Calculated properties

Formula  Symmetry  Case  Method  Remark  Volume [Å³ per atom]  experiment
K2Na2PoTe  P4/nmm  2 + 2 superlattice  DFT (PBEsol)  -  35.3  -
TaNbPd6  Pmm2  (1+1) SL  MACE-MPA-0 (machine-learned potential)  -  15.6  -
MoPdPt  Cmmm  (1+1) SL  r²SCAN+SOC  -  15.1  -
TiGeO4  P21  4 + 4 superlattice  r2SCAN meta-GGA  -  16.9  -
In4SeS  Amm2  -  HSE12s  -  25.9  -
ErIrSi3  I4mm  -  r2SCAN meta-GGA  -  17.0  -
CoNiSi2  Pmm2  (3+3) SL  DFT (PBEsol)  -  11.1  -
Ir4SiGe  Pmc2_1  (1+1) SL  PET-OMat-S (machine-learned potential)  -  14.2  -
FrCsPtH2  I4mm  (1+1) SL  vdW-DF2  -  29.5  -
Mo4Co2CuNi  Pmm2  (2+2) SL  DFT (PBEsol)  -  12.7  -
Ni2Cu  P-3m1  -  SevenNet-l3i5 (machine-learned potential)  -  11.1  -
Pt3Au  Pm-3m  -  DFT (PBEsol)  -  15.5  -
Pb3NBi  P6_3/mmc  -  r2SCAN meta-GGA  -  26.3  -
Ta3Ti3WIr5  Cmm2  (1+1) SL  r2SCAN meta-GGA  -  15.5  -
GdYIn2Al4  P4/mmm  (1+1) SL  DFT (PBEsol)  -  20.5  -
HfTiAg2  P2_1/m  (2+2) SL  r2SCAN meta-GGA  -  18.4  -
BaIrS2  Cmcm  -  DFT (PBEsol)  -  23.8  -
MgCdCo2Ni2In2  P-4m2  (1+1) SL  DFT-LDA  doubtful  13.7  -
chalcopyrite CuAlSe2  I-42d  -  HSE06 hybrid DFT  -  21.9  volume 21.54 Å³/atom (diffraction)
NbSeS  P3m1  (2+2) SL  GFN1-xTB (tight binding)  -  16.1  -
W2Pd4CdAu  R-3m  (1+1) SL  DFT (PBEsol)  -  15.5  -
Zn2In2As2SeS  Pm  (1+1) SL  r2SCAN meta-GGA  -  25.0  -
Fe6ScAlN  P4/mmm  2 + 2 superlattice  MACE-MPA-0 (machine-learned potential)  -  11.6  -
Zr2PdAuGa2  P-3m1  (2+2) SL  PET-OMAD-S (machine-learned potential)  -  17.3  -
Ga2BiSb  P-4m2  (4+4) SL  PET-OMAD-S (machine-learned potential)  -  30.0  -
V2Ni3Pd3  Pmmm  (1+1) SL  DFT (PBEsol)  -  12.4  -
HfInN2  P4/mmm  (3+3) SL  PET-OMat-S (machine-learned potential)  -  12.5  -
In2SeS  P2/m  (1+1) SL  PBEsol+D3  doubtful: it relaxed to a cell whose proportions differ from the given one's by over 8%  23.6  -
Rb2InGaAs2H2  P3m1  1 + 1 superlattice  r2SCAN meta-GGA  -  24.8  -
MoP2  Cmc2_1  -  HSE06 hybrid DFT  -  14.4  -
NdPt2SiGe  I4mm  (1+1) SL  DFT (PBEsol)  -  17.8  -
BaSrMg2P2H2  P3m1  (2+2) SL  HSE06 hybrid DFT  -  20.0  -